First-principles data

triclinic Ca16CeZr15O48 [P-1] / r²SCAN0 / computed electronic band gap: 5.88 eV
monoclinic HgZrS2 [C2/m] / HSE06+D3 / computed electronic band gap: 0.00 eV
trigonal Al4C2SeS (01-12) surface [P3m1] / r2SCAN / surface formation energy: 0.90 J/m2
rhombohedral BaSb2B2O7 [R32] / the study of doping limits (r²SCAN+rVV10, against HSE06's band edges) / upper limit of the Fermi level under n-type doping, measured down from the CBM: 0.06 eV / p-type dopability limit above the valence band edge: 1.69 eV
CsPt4Ge4 [I4/m], (100) surface / r2SCAN / surface formation energy: 0.67 J/m2
tetragonal Cd5OS4 [I-4m2] / r²SCAN+rVV10 / density ρ: 5.14 g/cm³ / signed distance to the hull of all other phases (positive above): 53 meV/atom / atomisation energy per atom: 3.02 eV atom⁻¹
monoclinic TmSb15Br48 [Cm] / HSE06+D3 (remark: 4f moments left out) / net magnetization: 0.00 μ_B/atom
orthorhombic ScSbO4 (100) surface [Pbcn] / r²SCAN+rVV10 / surface formation energy: 1.44 J/m2
B2 HfRu (211) surface [Pm-3m] / r²SCAN+rVV10 / work function φ: 3.56 eV
monoclinic Mg2Si2AsP3 [C2] / HSE06 / computed electronic band gap: 1.90 eV
monoclinic SrCa(O2)2 (20-1) surface [C2] / r2SCAN / adsorption energy of F from the exchange-correlation functional chosen for this run: -1.422 eV
tetragonal Zn7Ga16SnGe8N32 [I-42m] / r²SCANh / E_form: -0.44 eV atom⁻¹
triclinic Al7Si16AsO48 [P1] / r²SCAN+rVV10 / atomic volume: 11.8 Å³ per atom
B4 ZnO / PBEsol with ACBN0's U's / computed Eg (ACBN0): 3.01 eV; vs measured: band gap 3.37 eV (powder, 10 K, photoluminescence)
tetragonal Y7InV8O32 [I-4] / r2SCAN / bulk modulus B: 156 GPa
monoclinic LaP7 [P21/c], P-site Sn / r²SCAN, against HSE06's band edges / donor transition level below the conduction band minimum: 1.17 eV / acceptor level position above Ev: 0.53 eV / trap depth of the deepest defect level, relative to the nearest band edge: 0.53 eV / defect-related photoluminescence (PL) peak energy: 0.76 eV / classical barrier for nonradiative carrier capture: 0.99 eV